{"compound": "TiMoSi2", "space_group": "Imm2", "system": "(100) face, 7.7 Å film", "method": "DFT-LDA", "density of states within about 0.2 eV of the Fermi energy [states/eV per atom]": 0.598}
{"compound": "ordered ZnS0.5Se0.5", "space_group": "R3m", "method": "DFT (PBEsol)", "calculated E_gap [eV]": 1.42}
{"compound": "NiAs-type MgTe", "system": "(10-10) face, 7.2 Å film", "method": "DFT-LDA", "E_vac − E_CBM [eV]": 4.75}
{"compound": "RuNbO4", "space_group": "F222", "method": "DFT (r2SCAN)", "net spin moment [μ_B/atom]": 0.16}
{"compound": "CrNbO4", "space_group": "I-4m2", "method": "DFT (r2SCAN)", "net spin moment [μ_B/atom]": 0.50}
{"compound": "ordered SnSe0.5Te0.5", "space_group": "R-3m", "system": "(11-20) face, 8.8 Å film", "method": "HSE03", "IP [eV]": 4.81}
{"compound": "Si3CGe2", "space_group": "P3m1", "method": "DFT (PBE)", "remark": "doubtful: it includes the strain energy of another functional's geometry", "heat of formation [eV per atom]": 0.35}
{"compound": "ordered InP0.5As0.5", "space_group": "R3m", "system": "neutral missing As atom (v_As), under +3% of biaxial strain in the (0001) plane ({111} on the underlying cubic axes), 28-atom cell, from the pure elements", "method": "DFT (PBEsol)", "remark": "doubtful: it includes the strain energy of another functional's geometry", "defect formation energy [eV]": 2.77}
{"compound": "ordered InP0.5Sb0.5", "space_group": "R3m", "system": "substitutional S on the P site (S_P), 25% S", "method": "MS2", "density of states within about 0.4 eV of the Fermi energy [states/eV per atom]": 0.145}
{"compound": "Hf8AlGe3", "space_group": "P422", "method": "PET-OMat-S (machine-learned potential)", "aggregate shear-wave velocity VS [km/s]": 2.634, "elastic Debye temperature θD [K]": 322.2}
{"compound": "Ti2SeS", "space_group": "Imm2", "system": "(100) surface, 5.0 Å film", "method": "DFT (PBE)", "average nearest-neighbor distance [Å]": 2.474, "z_max − z_min of the slab's atomic positions [Å]": 4.150, "minimum atomic pair distance r_min [Å]": 2.421}
{"compound": "Li2Si", "space_group": "R-3m", "system": "Ag substituting for Li (13-fold site), 6.25% Ag", "method": "DFT (r2SCAN)", "lattice parameter a [Å]": 4.349, "length of lattice vector c [Å]": 18.48, "mean dopant–neighbour distance over the 13 closest atoms [Å]": 2.975, "per-atom volume change ΔV/V0 [%]": 0.881}
{"compound": "ordered Sc0.75Al0.125In0.125N", "space_group": "P2/m", "method": "PET-OMat-S (machine-learned potential)", "heat of formation [eV per atom]": -1.55}
{"compound": "ZrSnO4", "space_group": "I41/a", "method": "DFT (PBE)", "remark": "doubtful: the cell and its end members may not have kept one structure", "mixing enthalpy with respect to P42/nmc ZrO2 and P42/nmc SnO2 [meV per atom]": -15.14}
{"compound": "Rb2PdC2", "space_group": "P-3m1", "system": "(11-20) face, 8.0 Å film", "method": "DFT (PBE)", "calculated direct gap Eg,dir [eV]": 1.248, "measured": "bulk Rb2PdC2 (P-3m1): smallest direct gap = 2.77 eV (powder, diffuse reflectance)"}
{"compound": "AgYO2", "space_group": "P63/mmc", "method": "DFT (PBEsol)", "lattice parameter a [Å]": 3.488, "length of lattice vector c [Å]": 12.25}